Computed values

MgF2 in Pa-3
functional: r²SCAN
remark: without LO-TO splitting
top optical phonon: 466 cm⁻¹
lab value: MgF2 (P42/mnm): highest zone-centre phonon 515 cm⁻¹ (polarized Raman scattering at room temperature)

Sr2MnTiO5 in Ima2
functional: r2SCAN+U
remark: without LO-TO splitting
top optical phonon: 777 cm⁻¹